Simulation summary

## Mn₅Si₃ (P6₃/mcm, hexagonal), under biaxial strain of -3% in the (0001) plane
PBE results
volume: 10.9 Å³ per atom
lab value: unstrained Mn5Si3 (P63/mcm): volume = 12.38 Å³/atom (diffraction)

## HfZr₂TiO₈ (I4̄2m, tetragonal)
r2SCAN results
volume: 11.0 Å³ per atom

## TaTiS2Se2 (P3m1)
LDA results
density of states within about 0.4 eV of the Fermi level: 0.554 states/eV per atom

## ZnBi₂SiO₆ (R3, rhombohedral)
PBE results
electron effective mass: 0.59 electron masses

## MnGeVO₄ (I2₁2₁2₁, orthorhombic)
PBE+U results
magnetic moment: 0.00 μB per atom

## MoCr₃O₈ (P2/m, monoclinic)
PBE+U results
magnetic moment: 0.62 μB per atom

## TaNbMo₃ (Cm, monoclinic), under uniaxial strain of +1% in the [010] direction
PBEsol results
longest distance from Ta to its first shell of neighbours: 3.208 Å
mean transverse strain: -0.274 %

## SrCo₂B₂O₆ (I4̄2m, tetragonal)
r2SCAN results
magnetic moment: 0.00 μB per atom

## BaPbSn₂O₆ (P4/mmm, tetragonal)
MACE-MPA-0 (machine-learned potential) results
shear modulus (Hill average): 79.00 GPa
Young's modulus (Hill average): 198.8 GPa
elastic constant C11: 241.8 GPa
elastic constant C12: 85.83 GPa
elastic constant C13: 82.45 GPa
elastic constant C33: 248.2 GPa

## ZrCl₃ (P6₃/mcm, hexagonal), under biaxial strain of +0.8% in the (0001) plane
r2SCAN+D3(BJ) results
volume: 26.6 Å³ per atom
lab value: unstrained ZrCl3 (C2/m): volume = 40.84 Å³/atom (diffraction)

## NaLiTaNbO6 (R3)
PBE results
hole mass (harmonic mean over directions): 2.761 m_e

## LaIrGe₃ (I4mm, tetragonal), at p = 4 GPa
LDA (VWN) results
density of states within about 0.2 eV of the Fermi level: 0.314 states/eV per atom

## Sr₂CaHf₃O₉ (P4/mmm, tetragonal), at p = 4.5 GPa
CHGNet 0.3.0 (machine-learned potential) results
volume: 13.7 Å³ per atom

## WMoSe4 (P-6m2), +2% biaxial strain in the (0001) plane, other dimensions held
GFN1-xTB (tight binding) results
hole mass (harmonic mean over directions): 0.625 m_e
energy relative to the unstrained cell: 8.380 meV/atom
mean in-plane stress, positive in tension: 3.366 GPa

## VFe2Sn (Fm-3m)
WC results
remark: not the ground state
magnetic moment: 0.22 μB per atom

## NdPd2As2 (I4/mmm)
PET-OMat-S (machine-learned potential) results
volume: 19.5 Å³ per atom

## CoNiSi (F4̄3m, cubic)
LDA results
formation energy: -0.10 eV per atom

## MoSTe (R3m, rhombohedral), under uniaxial strain of +2% in the [11̄00] direction
r2SCAN+D3(BJ) results
lowest optical phonon at the zone centre (negative if imaginary): 164.1 cm⁻¹

## TiCoAl₂ (R3̄m, rhombohedral)
PET-OMat-S (machine-learned potential) results
formation energy: -0.19 eV per atom

## SrI₂ (Fm3̄m, cubic)
MACE-MPA-0 (machine-learned potential) results
shear modulus (Hill average): 4.58 GPa
Young's modulus (Hill average): 12.94 GPa
elastic constant C11: 52.44 GPa
elastic constant C12: 10.49 GPa
elastic constant C44: 0.35 GPa
Poisson's ratio (Hill average): 0.412

## Cr₂AlBi (P2₁, monoclinic), under biaxial strain of +3% in the (001) plane
LDA results
lattice constant a: 5.069 Å
lattice constant b: 5.206 Å
lattice constant c: 4.791 Å
density: 8.931 g/cm³
mean distance to the nearest neighbour: 2.531 Å
shortest distance from Bi to its first shell of neighbours: 2.607 Å

## alpha-Ti (P6₃/mmc, hexagonal), under biaxial strain of +1% in the (0001) plane
PBE results
lowest optical phonon at the zone centre (negative if imaginary): 135.9 cm⁻¹

## Cu₂AsBr (P3m1, trigonal), under uniaxial strain of -1.5% in the [112̄0] direction
SevenNet-0 (machine-learned potential) results
volume: 20.6 Å³ per atom

## Na4TiP2O9 (Cmme), +6.75% shear strain between [010] and [100]
PET-OMAD-S (machine-learned potential) results
energy relative to the unstrained cell: 3.696 meV/atom
shear stress: 1.639 GPa

## Ba₃HfTi₂O₉ (Pmm2, orthorhombic), biaxially strained by +1.6% in the (001) plane, cell otherwise fixed
PBE results
calculated band gap: 2.08 eV

## PbZn₄Se₅ (I4/mmm, tetragonal)
PBEsol results
remark: doubtful
density of states within about 0.2 eV of the Fermi level: 0.177 states/eV per atom

## Co₆Pd₁₄Sb₇ (R3̄, rhombohedral)
PBE results
lattice constant a: 11.71 Å
lattice constant c: 10.91 Å

## CdI2-type SnSe₂
LDA results
remark: doubtful: the gap is so narrow that the bands may be crossed or inverted
calculated band gap: 0.09 eV
lab value: band gap = 1.0 eV (n-type)

## Ta2O5 (Cmmm), -2% uniaxial strain along [010]
PBE results
volume: 14.0 Å³ per atom
lab value: unstrained Ta2O5 (Pmmm): volume = 12.73 Å³/atom (diffraction)

## MnCoNi (P3m1, trigonal), under biaxial strain of -1.5% in the (0001) plane
r2SCAN results
density of states within about 0.2 eV of the Fermi level: 1.165 states/eV per atom
mean Fermi velocity: 2.549 10⁵ m/s
spin polarisation near the Fermi level: -21.50 %
largest spin moment on one atom: 2.313 μB

## sylvanite (AuAgTe₄), biaxially strained by -4.5% in the (100) plane, cell otherwise fixed
PBEsol results
mean in-plane stress, positive in tension: -3.479 GPa

## α-quartz SiO₂ (P3₂21, trigonal)
MACE-MPA-0 (machine-learned potential) results
shear modulus (Hill average): 42.43 GPa
Young's modulus (Hill average): 90.78 GPa
energy relative to the C2221 structure: 8.12 meV/atom
lab value: shear modulus = 45.6 GPa (quartz, isotropic polycrystalline average), Young's modulus = 76 GPa (quartz, single crystal, whisker, along whisker axis)